Simulation summary

PBE gives Cs2SnZnBr6 in I4/m a ΔEf of -1.30 eV atom⁻¹.
PET-OMAD-S (machine-learned potential) gives LaYAl2O6 in Imm2 (+3.6% shear strain between [001] and [100]) a total energy per atom referenced to zero strain of 3.194 meV atom⁻¹ and a shear stress τ of 2.760 GPa.
PBEsol+SOC gives TiW in Cmmm a DOS within ~0.2 eV of EF of 1.247 states/eV per atom and an average electron speed at the Fermi level of 4.170 10⁵ m/s.
PBE+D3(BJ) gives MoSeTe in P-6m2 (+2% biaxial strain in the (0001) plane) an a of 3.451 Å, a lattice parameter c of 13.10 Å, a density of 7.438 g/cm³, a mean NN distance of 2.638 Å, a d_min(Te–first shell) of 2.709 Å and a distance from Te to its farthest first-shell neighbor of 2.709 Å.
PBE predicts that MnPt2Ni9 in Cmmm has a DOS within ~0.4 eV of EF of 1.365 states/eV per atom, a spin polarisation near the Fermi level of -42.00 % and a largest local spin magnetic moment μ_spin of 3.388 μB.
PBE+D3(BJ) gives Mg2ZnCl6 in C2/m a hole effective mass (harmonic mean over directions) of 1.487 m₀, a polycrystalline shear modulus in the Voigt-Reuss-Hill approximation of 12.66 GPa, a VRH-averaged elastic modulus E of 32.18 GPa and a VRH Poisson's ratio of 0.271.
PBEsol gives Mg2N2O7 in C2/m an atomic volume of 9.2 Å^3/atom.
LDA gives InGaAl2Sb4 in P1 (P1 order with 58% unlike pairs) (remark: doubtful: it includes the strain energy of another functional's geometry) a ΔEf of -0.10 eV atom⁻¹.
PBEsol predicts that LiBiV2O7 in C2 has a hole effective mass (harmonic mean over directions) of 1.344 m₀.
HSE06 gives ordered Ge0.75Si0.25 in P3m1 a theoretical band-gap energy of 0.59 eV.
PBE predicts that CuMnO2 in P4/mmm (at 6 GPa) has a DOS within ~0.4 eV of EF of 0.427 states/eV per atom and a largest local spin magnetic moment μ_spin of 4.086 μB. Measurements on CuMnO2 (triclinic, magnetically ordered, P-1) at ambient pressure find an ordered moment of 3.05 μB (powder, for Mn, earlier neutron diffraction).
MACE-MPA-0 (machine-learned potential) gives SnReS4 in Imma a K0 of 35 GPa.